Formula; Space group; System; Functional; Remark; Result; expt.
CaSe2Zn; P3m1, trigonal; -; GGA-PBE; -; cell volume per atom 29.5 Å³ per atom; -
B3N2P; I-4m2, tetragonal; -; AM05; -; electron effective mass m* 0.41 m0; -
InBPSb; P3m1; -; GGA-PBEsol; -; formation enthalpy 0.15 eV per atom; -
alpha-quartz O2Si; P3121, trigonal; -; GGA-PBEsol; -; lowest optical phonon frequency at Γ (imaginary shown as negative) 121.2 cm^-1; -
Al4N3P; R3m, rhombohedral; -; r²SCAN; -; "ρ 3.029 g/cm3; ⟨d_NN⟩ 1.940 Å; a-axis lattice constant 3.236 Å; lattice constant c 32.81 Å; ⟨d⟩ from the N site to its 4 NNs 1.940 Å"; -
AgRhRu2; P3m1, trigonal; -; GGA-PBEsol; -; "a-axis lattice constant 2.700 Å; lattice constant c 8.989 Å; ρ 12.08 g/cm3; ⟨d_NN⟩ 2.628 Å"; -
B1 MgO; -; -; PBEsol+D3(BJ); -; "Hill shear modulus 143.1 GPa; VRH-averaged elastic modulus E 333.6 GPa; elastic stiffness c11 335.7 GPa; elastic stiffness c44 154.9 GPa; v_t (polycrystal) 6.296 km/s"; shear modulus 130.2 GPa (experimental value quoted from Sinogeikin and Bass), Young's modulus 320 GPa (cubic), C11 297.08 GPa (single crystal, 298 K), C44 156 GPa (cubic, single crystal, 298 K), transverse speed of sound 5.76 km/s (293 K)
In; I4/mmm, tetragonal; sheared by +3% between the [001] and [100] axes; PET-MAD-S 1.6 (machine-learned potential); -; "energy relative to the unstrained structure 0.239 meV/atom; shear stress 0.106 GPa"; -
calcite CCaO3; R-3c, rhombohedral; under uniaxial strain of -1.5% in the [0001] direction; GGA-PBEsol; without LO-TO splitting; highest optical phonon frequency at Γ 1434 cm^-1; CCaO3 (calcite, R-3c): highest zone-centre phonon 1440 cm⁻¹ (powder, film, micro-Raman)
C15 Bi2Rb; -; -; SCAN; doubtful; D(E) averaged from about 0.2 eV below to about 0.2 eV above E_F 0.286 states/eV per atom; -
w-BN; P63mc; -; DFT-LDA; doubtful: it includes the strain energy of another functional's geometry; relative energy vs. the sphalerite-type polymorph 17.96 meV/atom; -
rock-salt LaP; Fm-3m; -; DFT-LDA; -; bulk modulus B 82 GPa; bulk modulus 67 GPa
zinc-blende AlAs; F-43m, cubic; -0.75% (001) biaxial strain; PBEsol on HSE06 bands + spin-orbit coupling; -; "directionally averaged electron mobility at 300 K 509.2 cm²/(V s); mean electron mobility in the plane of strain at 300 K 439.7 cm²/(V s); out-of-plane component of the electron mobility μ_n under in-plane strain (300 K) 648.4 cm²/(V s); directionally averaged hole mobility at 300 K 224.2 cm²/(V s); μ_h (strain-plane average, 300 K) 241.4 cm²/(V s); μ_h,⊥ (⊥ to strained plane, T = 300 K) 189.7 cm²/(V s)"; "unstrained AlAs (F-43m): hole mobility 100 cm²/(V s) (approximate); unstrained AlAs (cubic, F-43m): electron mobility 180 cm²/(V s) (300 K)"
AgAl3; I4/mmm, tetragonal; -; r²SCAN; -; "bulk resistivity × MFP, directional mean 6.749 10⁻¹⁶ Ω m²; (ρλ)_ab 6.453 10⁻¹⁶ Ω m²; ρλ along the c-axis 7.432 10⁻¹⁶ Ω m²; Poisson's ratio (Hill) 0.356; polycrystalline longitudinal elastic wave velocity v_l 5.306 km/s; v_t (polycrystal) 2.507 km/s"; -
B2 CoAl; Pm-3m; at 15 GPa; PW91; -; "D(E) averaged from about 0.2 eV below to about 0.2 eV above E_F 0.385 states/eV per atom; average v_F 3.383 10⁵ m/s"; -
ScGaN2; R3m; -; DFT-LDA; doubtful: it includes the strain energy of another functional's geometry; formation enthalpy -1.33 eV per atom; -
antifluorite Na2Se; Fm-3m, cubic; -0.5% (111) biaxial strain; RPBE; -; cell volume per atom 28.3 Å³ per atom; unstrained Na2Se (Fm-3m): volume 26.31 Å³/atom (diffraction)
MgSnZn; F-43m, cubic; -; DFT-LDA; -; lowest optical phonon frequency at Γ (imaginary shown as negative) 161.7 cm^-1; -
nitratine (NNaO3); -; -; GGA-PBEsol; -; "elastic stiffness c33 31.80 GPa; elastic stiffness c44 14.56 GPa; Poisson's ratio (Hill) 0.292; polycrystalline longitudinal elastic wave velocity v_l 4.567 km/s; v_t (polycrystal) 2.475 km/s; Debye temperature from elastic constants 355.1 K"; C33 37.4 GPa (soda niter, single crystal, 298 K), C44 11.97 GPa (ultrasonic), longitudinal speed of sound 5.31 km/s (298 K)
HfS2; P21/c, monoclinic; -; HSE06@PBE; -; theoretical minimum direct band gap 2.102 eV; -
cubic AsGa; -; sheared by +0.75% between the [110] and [001] axes; GW (G0W0 from PBE); -; theoretical E_gap 0.83 eV; unstrained AsGa (sphalerite, F-43m): band gap 1.43 eV (at Γ)
LiNZn; F-43m, cubic; -; r2SCAN+D3(BJ); -; cell volume per atom 9.5 Å³ per atom; volume 9.67 Å³/atom (diffraction)
KLiS; P4/nmm, tetragonal; -; HSEsol; -; theoretical E_gap 4.20 eV; -
C4MoTaW2; Pmm2, orthorhombic; -; GGA-PBE; -; theoretical E_gap 0.00 eV; -
MgAgAs-type LuNiSb; -; -; GGA-PBEsol; -; "ρ 9.983 g/cm3; ⟨d_NN⟩ 2.678 Å; a-axis lattice constant 6.184 Å; ⟨d⟩ from the Lu site to its 4 NNs 2.678 Å"; a = 6.219 Å (diffraction)
CaLa3; Pm-3m, cubic; -; PET-OMAD-S (machine-learned potential); -; cell volume per atom 35.8 Å³ per atom; -
ordered Ta0.5Nb0.5; P4/nmm, tetragonal; -; r²SCAN; -; lowest optical phonon frequency at Γ (imaginary shown as negative) 103.2 cm^-1; -
α-alane (AlH3); -; +2% (10-10) biaxial strain; GGA-PBE; -; theoretical E_gap 1.45 eV; unstrained AlH3 (R-3c): optical gap 3.72 eV (powder, UV-vis diffuse reflectance absorption edge)
ilmenite-type MgO3Si; -; -; DFT-LDA; -; cell volume per atom 8.6 Å³ per atom; volume 8.75 Å³/atom (diffraction)
N4TaTi2Zr; P4mm, tetragonal; -; GGA-PBEsol; -; cell volume per atom 10.3 Å³ per atom; -
L12 AuCu3; Pm-3m, cubic; pressurized to 4 GPa; DFT-LDA; -; D(E) averaged from about 0.2 eV below to about 0.2 eV above E_F 0.264 states/eV per atom; -
ordered Mg0.5Zn0.5O; P3m1, trigonal; under uniaxial strain of +1.5% in the [0001] direction; HSE06@PBE; -; theoretical minimum direct band gap 3.545 eV; Mg0.5Zn0.5O (alloy, P63mc): band gap 4.5 eV (film)